First-principles data

Task: estimate the vdW-DF3-opt1 result for rhombohedral Y₃O₂ (R3̄m, no. 166) (fixed Y₃N₂ cell) (remark: doubtful: the average over energy may be far from the value at the Fermi level itself, and can even change the other way).
Answer: density of states within about 0.2 eV of the Fermi level 0.821 states/eV per atom

Q: What does r2SCAN+D3(BJ) give for alpha-N (Pa3̄, no. 205) (P = 0.5 GPa) (remark: doubtful: the pseudopotential, basis or grid may have caused an error)?
A: The hole mass (harmonic mean over directions) is 7.896 m_e.

Q: What does r2SCAN give for Fe2Pd9Bi (I4/mmm) (I4/mmm order with 67% unlike pairs) (remark: not the ground state)?
A: The density of states within about 0.4 eV of the Fermi level is 0.651 states/eV per atom, the spin polarisation near the Fermi level is -40.94 %, the largest spin moment on one atom is 3.662 μB and the energy relative to the P4/mmm order is 16.30 meV/atom.

Q: What does SevenNet-0+D3(BJ) (machine-learned potential) give for rhombohedral LaFBr₂ (R3m, no. 160)?
A: The formation energy is -2.94 eV per atom.

Q: What does TASK give for tetragonal LaOBr (P4/nmm, no. 129)?
A: The mean electron effective mass is 0.94 electron masses.

Task: estimate the B3LYP result for orthorhombic MgHg₂ZnTe₄ (Pmm2, no. 25) (-3% uniaxial deformation along [001], cell otherwise fixed).
Answer: calculated smallest direct gap 1.530 eV

Q: What does MACE-MPA-0 (machine-learned potential) give for orthorhombic Sr₄In₃Al (Pmm2, no. 25) (+2.4% shear, axes [100] and [001])?
A: The energy relative to the unstrained cell is 0.637 meV/atom and the shear stress is 0.245 GPa.

Task: estimate the HSE06 result for tetragonal Ag₂CuAlSe₄ (I4̄, no. 82) (remark: doubtful: it includes the strain energy of another functional's geometry).
Answer: formation energy -0.34 eV per atom

Q: What does BEEF-vdW give for Cu3Ga2Sn (Amm2)?
A: The density of states within about 0.2 eV of the Fermi level is 0.364 states/eV per atom.

Q: What does PET-OMat-S (machine-learned potential) give for tetragonal ScPdNS (P4/mmm, no. 123)?
A: The shear modulus (Hill average) is 58.68 GPa, the Young's modulus (Hill average) is 155.2 GPa, the elastic constant C11 is 301.7 GPa, the elastic constant C12 is 142.0 GPa, the elastic constant C13 is 50.19 GPa and the elastic constant C33 is 248.2 GPa.

Task: estimate the PBEsol result for tetragonal PuGa (I4/mmm, no. 139) (+0.75% [110] uniaxial strain).
Answer: net magnetic moment 2.69 μB per atom

Task: estimate the PET-OMat-S (machine-learned potential) result for rhombohedral Pb₃Cd₂Te₅ (R3̄m, no. 166).
Answer: formation energy -0.35 eV per atom

Q: What does HSE06 give for monoclinic Sr₂BiAsO₂Te₃ (Cm, no. 8)?
A: The density is 5.905 g/cm³, the mean distance to the nearest neighbour is 2.413 Å, the lattice constant a is 14.25 Å, the lattice constant b is 4.189 Å, the lattice constant c is 9.749 Å and the β of the conventional cell is 122.4 °.

Q: What does WC give for tetragonal Ti₃AuIn₂ (P4/mmm, no. 123)?
A: The calculated band gap is 0.00 eV.

Task: estimate the PET-MAD-S 1.6+D3(BJ) (machine-learned potential) result for trigonal Bi₂S₂ICl (P3m1, no. 156).
Answer: formation energy -0.73 eV per atom

Q: What does PBEsol+DMFT give for tetragonal MnMo (P4/nmm, no. 129) (remark: not the ground state)?
A: The largest lasting moment of a d shell in the paramagnet is 1.330 μB, the largest instantaneous moment of a d shell is 2.349 μB and the mass enhancement of the quasiparticles is 2.595.

Q: What does TASK give for orthorhombic In₂Al₃As₄Sb (Imm2, no. 44)?
A: The calculated smallest direct gap is 1.598 eV.

Q: What does MACE-MPA-0 (machine-learned potential) give for trigonal SrRu₂Se₆ (P3̄1m, no. 162)?
A: The elastic constant C44 is 24.84 GPa, the Poisson's ratio (Hill average) is 0.332, the longitudinal speed of sound in a polycrystal is 3.936 km/s, the transverse speed of sound in a polycrystal is 1.973 km/s and the elastic Debye temperature is 229.1 K.

Task: estimate the PBEsol+D3(BJ) result for trigonal Al₃B₃N₃SbP₂ (P31m, no. 157).
Answer: median energy of the optical transitions 5.152 eV

Task: estimate the r2SCAN result for orthorhombic UCdO₄ (Cmmm, no. 65) (+2.4% [001] uniaxial strain).
Answer: lattice constant a 6.826 Å, lattice constant b 6.965 Å, lattice constant c 3.611 Å, density 8.017 g/cm³, mean distance to the nearest neighbour 2.069 Å and shortest distance from U to its first shell of neighbours 1.930 Å
When UCdO4 (Cmmm) is measured, a = 6.849, b = 7.023, c = 3.514 Å (diffraction, on the paper's own axes).

Q: What does PBEsol give for monoclinic TiVN₂ (C2/m, no. 12) (+1.5% [001] uniaxial strain)?
A: The density of states within about 0.2 eV of the Fermi level is 0.384 states/eV per atom, the energy relative to the unstrained cell is 2.457 meV/atom and the uniaxial stress, positive in tension is 6.049 GPa.

Q: What does vdW-DF2 give for Mo2O2ICl7 (P1) (-0.75% biaxial strain in the (100) plane)?
A: The calculated band gap is 0.55 eV.

Task: estimate the PBEsol result for Ga2S3 (I41md) (-2% uniaxial strain along [001]).
Answer: volume 24.0 Å³ per atom
When unstrained Ga2S3 (Cc) is measured, the volume is 21.34 Å³/atom (294 K, diffraction).

Q: What does r2SCAN give for Cd2Zn3SeSTe3 (Cm) (Cm order with 67% unlike pairs)?
A: The lattice constant a is 35.25 Å, the lattice constant b is 4.288 Å, the lattice constant c is 7.417 Å, the density is 5.432 g/cm³, the mean distance to the nearest neighbour is 2.566 Å and the β of the conventional cell is 94.10 °.